r²SCAN gives ScCo2Sn [Fm-3m] a volume per atom of 15.0 Å³/atom. Measurements on it find a volume of 14.81 Å³/atom (diffraction). r²SCAN+U gives B2CrO6Sc [R-3, No. 148] a volume per atom of 9.3 Å³/atom. r²SCAN+U gives TiV2O4 (titanium vanadium oxide) [Cmmm, No. 65] a volume per atom of 11.1 Å³/atom. r²SCAN gives intermetallic Hf6FeGa2 [P-62m, No. 189] a volume per atom of 19.2 Å³/atom.